Simulation summary

rock-salt LiCl in Fm-3m, +3% biaxial strain in the (110) plane by r²SCAN -> static dielectric constant 17.3 [experiment: unstrained LiCl (Fm-3m): static permittivity = 11.95 (tabulated)]
Ge3Si in P-4m2, No. 115, under biaxial strain of -3% in the (100) plane, other dimensions fixed by GFN1-xTB (tight binding) (remark: without LO-TO splitting) -> highest zone-center phonon frequency 367 cm⁻¹